DFT results

compound	space group	observed	theory	atomic volume [Å³ per atom]
Pt5Sn	#193	-	r2SCAN	16.0
Tb5Al4C6H2	#160	-	r2SCAN	14.0
TaPtGe	#62	-	r2SCAN	16.0
Ba2Ni2Ga3Al	Cm	-	r2SCAN	22.1
Li2PdH6	#225	-	r2SCAN	8.2
Hf2Al	#140	-	r2SCAN	20.2
CuZnS2	#156	-	r2SCAN	18.4
ZnSb2O6	P-31m	ZnSb2O6 (P42/mnm): volume = 11.19 Å³/atom (diffraction)	r2SCAN	11.6
CuAlSeS	#26	-	r2SCAN+rVV10	19.7
LaNi4B	P6/mmm	volume = 13.90 Å³/atom (diffraction)	r2SCAN	12.9
AuO2	P42/mnm	-	r2SCAN	11.8
HgSb2O6	#162	-	r2SCAN+rVV10	13.1
YAuSi	#186	volume = 20.03 Å³/atom (diffraction)	PBEsol	19.9
K2H2TeO5	P-1	-	PBEsol	14.7
ilmenite-type ZnTiO3	-	-	HSE06	10.3
MgInCl3	#62	-	r2SCAN+rVV10	25.0
RhOF	#33	-	r2SCAN	11.1
La2GdYO6	#6	-	r2SCAN	15.1
LiY2Ru	#123	-	r2SCAN+rVV10	23.5
Ba2PtH6	#139	-	r2SCAN	14.9
LiTh4Sb2Te3	#164	-	r2SCAN+rVV10	31.0
CuTcO4	#63	-	r2SCAN+rVV10	12.6
RuRhP	#62	-	PBEsol	13.0
CrB-type YSi	-	-	r2SCAN	21.7